{"formula": "Al5GaN6", "sg": "#157", "xc": "PET-MAD-S 1.6 (machine-learned potential)", "Voigt–Reuss–Hill shear modulus [GPa]": 123.7, "VRH Young's modulus [GPa]": 305.6, "single-crystal elastic constant C11 [GPa]": 374.5, "single-crystal elastic constant C12 [GPa]": 119.9, "single-crystal elastic constant C13 [GPa]": 95.13, "single-crystal elastic constant C33 [GPa]": 366.9}
{"formula": "SnSi5Ge6", "sg": "C2", "case": "-2% biaxial strain in the (010) plane", "xc": "PBEsol", "remark": "without LO-TO splitting", "highest optical phonon frequency at Γ [cm-1]": 412}
{"formula": "ordered Sn0.5Ge0.5S0.5Se0.5", "sg": "#6", "xc": "rev-vdW-DF2", "electron effective mass m* [m_e]": 0.33}
{"formula": "MgLaTiO4", "sg": "I4mm", "xc": "PBEsol", "density of states N(E) averaged over approximately E_F ± 0.2 eV [states/eV per atom]": 0.251, "spin polarisation of the electronic states near the Fermi level [%]": 82.74, "largest atomic spin magnetic moment [μ_B]": 0.851}
{"formula": "Rb2FBr", "sg": "P4/mbm", "case": "at 8 GPa", "xc": "PBE", "volume strain ε_V [%]": -25.72}
{"formula": "BeBrCl", "sg": "#46", "case": "+2% uniaxial strain along [001], other dimensions held", "xc": "revPBE+D3(BJ)", "calculated min. direct gap [eV]": 6.030}
{"formula": "NiAl7", "sg": "#65", "case": "-1% uniaxial strain along [100]", "xc": "PBE", "volume per atom [Å³ per atom]": 15.4}
{"formula": "Cs3RbLi2In2F12", "sg": "R3m", "xc": "r2SCAN", "density ρ [g/cm³]": 4.803, "nearest-neighbor distance averaged over all atoms [Å]": 2.240, "lattice constant a [Å]": 6.163, "cell length c [Å]": 30.13, "mean F-site bond distance (CN = 2) [Å]": 2.131}
{"formula": "ordered InCl0.5I0.5", "sg": "#38", "xc": "rVV10", "volume per atom [Å³ per atom]": 34.4}
{"formula": "HfSiGe2", "sg": "P3m1", "xc": "PET-OMAD-S (machine-learned potential)", "remark": "doubtful: it relaxed to a cell whose proportions differ from the given one's by over 8%", "volume per atom [Å³ per atom]": 23.7}
{"formula": "rutile SnO2", "sg": "#136", "case": "started as Pnnm", "xc": "PBEsol", "density ρ [g/cm³]": 6.851, "nearest-neighbor distance averaged over all atoms [Å]": 2.066, "lattice constant a [Å]": 4.769, "cell length c [Å]": 3.212, "minimum distance from Sn to any other atom [Å]": 2.066, "lab value": "density = 7 g/cm³ (tetragonal), a = 4.738, c = 3.187 Å (tetragonal)"}
{"formula": "ordered Ga0.5Al0.5Sb", "sg": "#8", "xc": "PET-OMAD-S (machine-learned potential)", "volume per atom [Å³ per atom]": 28.8}
{"formula": "CrFeCo4Ge2", "sg": "#166", "case": "+1% biaxial strain in the (0001) plane", "xc": "PBEsol", "lattice constant a [Å]": 4.046, "cell length c [Å]": 19.48, "density ρ [g/cm³]": 8.818, "nearest-neighbor distance averaged over all atoms [Å]": 2.425, "shortest bond length from Ge to its first coordination sphere [Å]": 2.426, "maximum first-shell bond length around germanium [Å]": 2.872}
{"formula": "MnAgP", "sg": "#189", "case": "on the lattice of MnNiP", "xc": "PBE", "density of states N(E) averaged over approximately E_F ± 0.2 eV [states/eV per atom]": 0.584, "spin polarisation of the electronic states near the Fermi level [%]": -52.55, "largest atomic spin magnetic moment [μ_B]": 1.460}
{"formula": "ordered Sb2S1.5Te1.5", "sg": "#160", "xc": "MACE-MPA-0+D3(BJ) (machine-learned potential)", "formation enthalpy [eV/atom]": -0.25}
{"formula": "ordered Mg0.25Zn0.75O", "sg": "#156", "case": "+4.5% uniaxial strain along [0001], other dimensions held", "xc": "LDA", "calculated min. direct gap [eV]": 0.959, "lab value": "Mg0.25Zn0.75O (alloy, P63mc): band gap = 3.83 eV (film, optical absorption)"}